Crystal  Space group  System  Functional  Remark  Calculated smallest direct gap [eV]  expt.
16H polytype of cadmium iodide  No. 186  2D sheet, 3 monolayers  HSE06+D3  -  3.539  CdI2 (4-layer polytype, P-3m1): smallest direct gap 3.6 eV (film, 150 nm, 295 K, optical absorption)
Y2Be2SiO7  No. 113  -  HISS  -  7.944  -
ordered CdS0.2Se0.6Te0.2  No. 160  (11-20) facet, film thickness 4.3 Å  HSE06  -  2.792  -
lithium zirconate  No. 65  (100) facet, film thickness 6.3 Å  HSE06  -  3.361  bulk Li2ZrO3 (C2/c): smallest direct gap 5.5 eV (powder, UV-vis diffuse reflectance)
yttrium(III) telluride  No. 70  (001) facet, film thickness 12.9 Å  r2SCAN  -  1.500  -
Hg2ZnSTe2  I-4m2  (100) surface, 10.9 Å film  HSEsol  -  1.199  -
CaZnO2  Pnma  (001) surface, 5.3 Å film  HSE06  -  4.070  -
ordered Cd0.5Zn0.5GeO3  No. 15  (001) facet, film thickness 5.3 Å  HSE06  -  2.585  -
KClF6  No. 148  (11-20) facet, film thickness 11.2 Å  PBEsol  -  3.142  -
K3BAs2  No. 15  (110) facet, film thickness 12.6 Å  HSE06  -  1.922  -
CuAsF5  C2/c  sheet, 1 layer  LDA  not the ground state; doubtful: the k-points may have missed a band edge, or a crossing of bands  0.477  -
Pb4S3Se  P21/m  -  LDA  -  0.253  -
AlGa2BAs4  No. 160  -  sX-LDA  -  0.508  -
BaLi2As2  No. 139  (100) facet, film thickness 11.2 Å  HSE03  -  0.772  -
β-SrCN2  R-3m  (10-10) surface, 3.4 Å film  PBEsol  -  1.507  -
ordered Hf0.5Zr0.25Ti0.25Se2  No. 3  -  HSE06+D3  -  0.922  -